AuLiCuPSe4 in I-4, +1.5% uniaxial strain along [001], other dimensions held by r2SCAN+SOC => computed bandgap energy 0.66 eV
ScInAl2N4 in I-4 by DFT (LDA) => computed bandgap energy 2.74 eV
Mg4SnSe2Te3 in R3m, (0001) in-plane biaxial strain of -1% by hybrid DFT (HSE06) => computed bandgap energy 0.35 eV
Hf2ZrIr6Pt3 in C2/m, (001) in-plane biaxial strain of -0.75% by DFT (LDA) => computed bandgap energy 0.00 eV
SrPdH6 in R-3m, uniaxial strain ∥ [0001]: -0.75% by revPBE0 => computed bandgap energy 3.48 eV
GeSiO4 in Cmmm, +3% shear strain between [001] and [100] by PBEsol0 => computed bandgap energy 5.94 eV
ScZrNi4Al2 in P-6m2 by PBEsol+DMFT => computed bandgap energy 0.00 eV
CdMgO2 in P63/mmc by PBEsol+U => computed bandgap energy 0.00 eV
Ca3AsBr3 in Pm-3m by DD-r2SCANH => computed bandgap energy 3.13 eV
SbAsN6 in R3, uniaxial strain ∥ [11-20]: +1.5% by hybrid DFT (HSE06) => computed bandgap energy 1.61 eV
MgGeP2O8 in C2/m by B1WC => computed bandgap energy 5.34 eV
ZnAu2Al in P6_3/mmc by hybrid DFT (HSE06) => computed bandgap energy 0.00 eV
RbScO2 in P63/mmc, +1% uniaxial strain along [1-100] by hybrid DFT (HSE06) => computed bandgap energy 5.07 eV
AlIn2N3 in Imm2 by DFT-PBEsol => computed bandgap energy 0.54 eV
Ba2ScO3F in P4/nmm, uniaxial strain ∥ [001]: -2.4% by HSEsol => computed bandgap energy 5.16 eV
RbNaZrF6 in P312 by PBE0+SOC => computed bandgap energy 10.08 eV
Nb4TaCN4 in P-6m2 by HSE12s+SOC => computed bandgap energy 0.00 eV
Cs2Zn2AsP in C2/m by DD-r2SCANH+SOC => computed bandgap energy 1.31 eV
SrZrPd2 in P4/mmm, under biaxial strain of -1.5% in the (001) plane, other dimensions fixed by MN12-SX => computed bandgap energy 0.00 eV
CsRbZn2P2 in P-3m1 by WC => computed bandgap energy 0.54 eV
TaNO in C2/m by hybrid DFT (HSE06) => computed bandgap energy 3.40 eV [lab value: optical gap 2.15 eV (roughly, at an unstated temperature)]
tungstenite (WS2) in P6_3/mmc by GFN1-xTB (tight binding) (remark: doubtful: it relaxed to a cell whose proportions differ from the given one's by over 8%) => computed bandgap energy 1.85 eV [lab value: band gap 1.38 eV]
CaCdBr2 in R-3m by evGW0@r2SCAN => computed bandgap energy 3.77 eV
Rh2PdAuNi4Ge4 in I4mm, (001) in-plane biaxial strain of +0.8% by hybrid DFT (HSE06) => computed bandgap energy 0.00 eV